{"compound": "ZnSiN2", "space_group": "#160", "system": "under an applied pressure of 20 GPa", "method": "r2SCAN+D4", "calculated band gap E_g [eV]": 1.31}
{"compound": "ZrTe4", "space_group": "#124", "method": "BEEF-vdW", "calculated band gap E_g [eV]": 0.00}
{"compound": "SrSnPbTe3", "space_group": "#44", "system": "at the lattice parameters of CaSnPbTe3", "method": "DFT (PBEsol)", "calculated band gap E_g [eV]": 0.82}
{"compound": "In4As2NP", "space_group": "#8", "system": "under an applied pressure of 2 GPa", "method": "r2SCANh", "calculated band gap E_g [eV]": 0.20}
{"compound": "Cs2Sn2BrCl5", "space_group": "#8", "method": "GW (G0W0@HSE06)", "calculated band gap E_g [eV]": 4.61}
{"compound": "Li2CuP", "space_group": "#216", "method": "HSE06 hybrid DFT", "calculated band gap E_g [eV]": 1.87}
{"compound": "Li2O", "space_group": "#136", "system": "ε_[100] = -0.75%, uniaxial", "method": "HSE06 hybrid DFT", "calculated band gap E_g [eV]": 5.20, "expt.": "unstrained Li2O (Fm-3m): band gap = 8.0 eV"}
{"compound": "WSTe", "space_group": "#160", "system": "-1% isotropic strain within the (0001) plane", "method": "r2SCAN+rVV10", "calculated band gap E_g [eV]": 0.79}
{"compound": "InAlS3", "space_group": "R3c", "system": "-1.5% uniaxial strain along [0001]", "method": "LAK", "calculated band gap E_g [eV]": 2.77}
{"compound": "In2AlGaSe4", "space_group": "P1", "system": "+1.6% biaxial strain in the (001) plane, other dimensions held", "method": "TASK", "calculated band gap E_g [eV]": 1.35}
{"compound": "Ti2N2O", "space_group": "#139", "method": "MN15", "calculated band gap E_g [eV]": 3.35}
{"compound": "Heusler Co2FeSn", "space_group": "Fm-3m", "method": "DFT (PBEsol)", "calculated band gap E_g [eV]": 0.00}
{"compound": "Hf2Pt2ZnHg", "space_group": "#12", "system": "+1.6% isotropic strain within the (001) plane", "method": "HSE06 hybrid DFT", "calculated band gap E_g [eV]": 0.00}
{"compound": "Si5C3", "space_group": "#38", "system": "under an applied pressure of 12 GPa", "method": "PBEsol+D3(BJ)", "calculated band gap E_g [eV]": 0.00}
{"compound": "CaCo3B2", "space_group": "#191", "method": "MS-PBEl", "calculated band gap E_g [eV]": 0.00}
{"compound": "Mg3HgS4", "space_group": "#215", "system": "under an applied pressure of 2 GPa", "method": "DD-RSH-CAM", "calculated band gap E_g [eV]": 3.69}